compound & space group & theory & result & measured \\
\hline
TlMnCl3 & Pnma & r2SCAN+U & maximum altermagnetic spin splitting 0.14 eV; average altermagnetic spin splitting 0.012 eV; energy of the lowest non-altermagnetic order relative to the lowest altermagnetic order 4.7 meV per magnetic atom & - \\
ZnGe5As2 & P-4m2 & r2SCAN+rVV10 & magnetization M 0.00 μB per atom & - \\
Li3TiCl6 & P2/m & r2SCAN & largest site-resolved magnetic moment 0.73 Bohr magnetons; net magnetization 0.00 T; energetic preference for ferromagnetism over the lowest-lying alternative ordering -11 meV per magnetic atom & - \\
orthorhombic Pd2HgSb2 & Pmmn, no. 59 & r2SCAN+rVV10 & V/N 21.5 Å^3/atom & - \\
vacancy-ordered double perovskite Rb2MnCl6 & Fm-3m, no. 225 & PBE & V/N 29.0 Å^3/atom & volume = 26.45 Å³/atom (diffraction) \\
SrVMnB6 & Imm2 & r2SCAN & ΔE_f -0.47 eV atom⁻¹ & - \\
orthorhombic LiCaSiB7 & Pmc21, no. 26 & r2SCAN & bulk modulus B 124 GPa & - \\
MgMnRh2 & P4/mmm & r2SCAN & ΔE_f -0.47 eV atom⁻¹ & - \\
tetragonal TlSb4F13 & I-4, no. 82 & r2SCAN+rVV10 & elastic shear modulus 13 GPa; Young's modulus 33 GPa & - \\
rhombohedral ordered MgSe0.2S0.8 & R-3m, no. 166 & r2SCANh & ΔE_f -1.66 eV atom⁻¹ & - \\
hexagonal Li2NiN & P6/mmm, no. 191 & derived from PBEsol and from the RPA on formation and cohesion (on PBE's orbitals) & RPA correction to the formation energy 0.08 eV atom⁻¹ & - \\
C15 TaCo2 & - & r2SCAN & ΔE_f -0.10 eV atom⁻¹ & - \\